Computed values

Task: estimate the PBEsol result for HgBeGe₂P₄ [Ama2, No. 40].
Answer: calculated band gap 0.00 eV

Task: estimate the mTASK result for ZnCaGe₂O₆ [R-3, No. 148].
Answer: calculated band gap 5.39 eV

Q: What does MS-B86bl give for NbHfS₄ [P2/m, No. 10]?
A: The calculated band gap is 0.00 eV.

Task: estimate the HSE06 result for PtS₂ [Pnnm, No. 58] (keeping the NiS₂ lattice).
Answer: calculated band gap 0.00 eV
When unstrained PtS2 (P-3m1) is measured, the band gap is 0.95 eV.

Task: estimate the LDA result for cubic HfO2 [Fm-3m].
Answer: calculated band gap 3.60 eV
In the lab, HfO2 (phase not stated) shows a band gap of 5.68 eV.

Q: What does DD-r2SCANH give for W₂ScNaO₈ [P-3m1, No. 164] (keeping the NaAlW₂O₈ lattice)?
A: The calculated band gap is 7.15 eV.

Q: What does LDA give for Ag₃Cs₃P₂ [R-3m, No. 166]?
A: The calculated band gap is 1.43 eV.

Task: estimate the TASK result for V₂SrO₅ [Pmmn, No. 59].
Answer: calculated band gap 0.92 eV

Q: What does rev-vdW-DF2 give for VW₂S₄Se₂ [P3m1, No. 156] (NM calculation)?
A: The calculated band gap is 0.00 eV.

Q: What does HSE06 give for paramontroseite VO₂ (-0.8% biaxial strain parallel to (010)) (remark: doubtful)?
A: The calculated band gap is 0.80 eV.
When unstrained VO2 (P21/c) is measured, the band gap is 0.6 eV.

Q: What does BEEF-vdW give for CaMnRuSi2 [I-4m2] (spins parallel)?
A: The calculated band gap is 0.00 eV.

Task: estimate the GW (G0W0 from r2SCAN) result for HfPbO₃ [R-3, No. 148].
Answer: calculated band gap 4.33 eV
Experimentally, HfPbO3 (perovskite, Pbam) has a band gap of 3.4 eV (optical measurement).

Task: estimate the HSE12s result for NbWHfC₃ [P3m1, No. 156] (keeping the TiWNbC₃ lattice).
Answer: calculated band gap 0.00 eV

Q: What does HSE06+D3 give for AsS₂ [C2/m, No. 12] (keeping the SbS₂ lattice)?
A: The calculated band gap is 1.62 eV.

Q: What does rVV10 give for Ge₆H₁₄O₅ [C2, No. 5] (P = 3 GPa)?
A: The calculated band gap is 3.03 eV.

Task: estimate the HSE06 result for Bi₂Ag₂CuFr₃ [C2/m, No. 12].
Answer: calculated band gap 1.22 eV

Task: estimate the HSE06 result for Ti₄O₅ [I4/m, No. 87] (uniaxial [001] strain of +3%, laterally clamped).
Answer: calculated band gap 0.00 eV

Task: estimate the r2SCAN+rVV10 result for MnCoO₂F₂ [Cmmm, No. 65] (keeping the CrMnO₂F₂ lattice).
Answer: calculated band gap 0.00 eV

Task: estimate the SCAN result for In₃Cu₃Pd₄Ni₂ [P3m1, No. 156].
Answer: calculated band gap 0.00 eV

Q: What does HISS give for TiAu4 [I4/m] (+1.5% uniaxial strain along [100], other dimensions held)?
A: The calculated band gap is 0.00 eV.

Q: What does r2SCAN give for CrPt5 [Pm] (+1.2% uniaxial strain along [010])?
A: The calculated band gap is 0.00 eV.

Q: What does HSEsol give for C3H3BrN2S3 [P21/m]?
A: The calculated band gap is 2.23 eV.

Task: estimate the r2SCAN+D3(BJ) result for P4Se2S3 [C2/c].
Answer: calculated band gap 0.69 eV

Q: What does r2SCAN+D4 give for Ga₂AuSb₃As₆ [P3m1, No. 156]?
A: The calculated band gap is 0.00 eV.

Q: What does r2SCAN+rVV10 give for V₂TiC₂ [Immm, No. 71]?
A: The calculated band gap is 0.00 eV.

Q: What does TASK give for HfSrSe₃ [Amm2, No. 38]?
A: The calculated band gap is 1.17 eV.

Q: What does SCC-DFTB+LJ (tight binding) give for C₂₆H₃₄N₄ [P-1, No. 2]?
A: The calculated band gap is 2.05 eV.

Q: What does LC-ωPBE give for Ag4Zn2TiGeSe8 [C2]?
A: The calculated band gap is 6.55 eV.

Q: What does sX-LDA give for C₆H₁₄F₂N₂O₁₀Sn₂ [P-1, No. 2] (P = 2 GPa)?
A: The calculated band gap is 3.48 eV.

Task: estimate the r2SCAN-L result for Ti₂TaS₄Se₂ [P3m1, No. 156].
Answer: calculated band gap 0.00 eV

Q: What does r2SCAN+rVV10 give for CrGe₂F₆ [P-1, No. 2]?
A: The calculated band gap is 1.25 eV.

Task: estimate the r2SCAN result for Ga₂InBSb₄ [R3m, No. 160].
Answer: calculated band gap 0.00 eV